r2SCAN+D3(BJ)-ATM predicts that Zn2SeS (P3m1) (-1% uniaxial strain along [11-20]) (remark: without LO-TO splitting) has a highest Γ-point phonon frequency of 339 cm^-1. PET-MAD-S 1.6 (machine-learned potential) predicts that GaAl3As4 (Amm2) (remark: without LO-TO splitting) has a highest Γ-point phonon frequency of 379 cm^-1. LDA predicts that GaAs (-3% biaxial strain in the (001) plane) (remark: without LO-TO splitting) has a highest Γ-point phonon frequency of 282 cm^-1. Experimentally, unstrained GaAs (F-43m) has a highest zone-centre phonon of 268.2 cm⁻¹ (far-infrared ellipsometry). PBE predicts that L12 Fe3Pt (Pm-3m) (at 6 GPa) (remark: without LO-TO splitting) has a highest Γ-point phonon frequency of 288 cm^-1. PBEsol predicts that GeSiO4 (Cmmm) (on the lattice of TiSiO4) (remark: without LO-TO splitting) has a highest Γ-point phonon frequency of 806 cm^-1. PBE+D3(BJ)+SOC gives zinc-blende AlN (remark: without LO-TO splitting) a highest Γ-point phonon frequency of 665 cm^-1. Experiment gives AlN (F-43m) a highest zone-centre phonon of 646 cm⁻¹ (film, infrared spectroscopic ellipsometry). PET-OMAD-S (machine-learned potential) gives wurtzite CdSe (P63mc) (-0.8% biaxial strain in the (11-20) plane) (remark: without LO-TO splitting) a highest Γ-point phonon frequency of 187 cm^-1. PET-OMat-S (machine-learned potential) gives GaSc4N5 (R-3m) (remark: without LO-TO splitting) a highest Γ-point phonon frequency of 652 cm^-1.